Calculated properties

hexagonal LaAuPb (No. 186) | DFT-r2SCAN | atomic volume: 27.3 Å³/atom
cubic Ni4Ga3Ge (No. 229) | DFT-r2SCAN | atomic volume: 12.0 Å³/atom
monoclinic dilithium peroxide (LiO) (No. 12) | DFT-r2SCAN | atomic volume: 9.4 Å³/atom [expt.: LiO (P63/mmc): volume = 8.47 Å³/atom (diffraction)]
double perovskite Ca2AlTaO6 | DFT-r2SCAN | atomic volume: 11.1 Å³/atom
monoclinic IrSiTe (No. 14) | HSEsol | atomic volume: 18.7 Å³/atom
hexagonal HgNbO2 (No. 187) | DFT-r2SCAN | atomic volume: 14.8 Å³/atom
orthorhombic RbSbTeO6 (No. 74) | DFT-r2SCAN | atomic volume: 14.7 Å³/atom
monoclinic Ca3Fe2O7 (No. 4) | DFT-r2SCAN | atomic volume: 11.3 Å³/atom
tetragonal Tl4SrTe3 (No. 140) | DFT-r2SCAN | atomic volume: 34.2 Å³/atom
NbVO5 (P4) | r2SCAN+rVV10 | atomic volume: 12.9 Å³/atom
tetragonal Na4Li2GeSbS2 (No. 139) | DFT-r2SCAN | atomic volume: 20.7 Å³/atom
orthorhombic SrCu10O6 (No. 52) | r2SCAN+U | atomic volume: 14.0 Å³/atom
trigonal LiCu2Bi8As (No. 156) | rev-vdW-DF2 | atomic volume: 29.4 Å³/atom
monoclinic YCI (No. 12) | r2SCAN+D4 | atomic volume: 24.9 Å³/atom [expt.: volume = 24.03 Å³/atom (diffraction)]
triclinic MgZr4N6 (No. 2) | DFT-HSE06 | atomic volume: 12.7 Å³/atom
rhombohedral AgBiTeSe (No. 160) | DFT-PBEsol | atomic volume: 25.9 Å³/atom
rhombohedral TlBiTi2O6 (No. 160) | DFT-r2SCAN | atomic volume: 13.0 Å³/atom
GaAlN2 (Pmn21) | r2SCAN+rVV10 | atomic volume: 10.8 Å³/atom
monoclinic Cs2RbSrSiS4Br (No. 14) | DFT-r2SCAN | atomic volume: 32.8 Å³/atom
triclinic CsInHf7O16 (No. 1) | DFT-r2SCAN | atomic volume: 15.2 Å³/atom
orthorhombic AlTa4Te4 (No. 55) | rev-vdW-DF2 | atomic volume: 26.1 Å³/atom
rhombohedral ZnAlSbTe (No. 160) | DFT-HSE06 | atomic volume: 29.2 Å³/atom
cubic Mg2RhSb (No. 216) | r2SCAN+rVV10 | atomic volume: 17.7 Å³/atom
cubic La3Pd8Sb4 (No. 225) | DFT-r2SCAN | atomic volume: 20.6 Å³/atom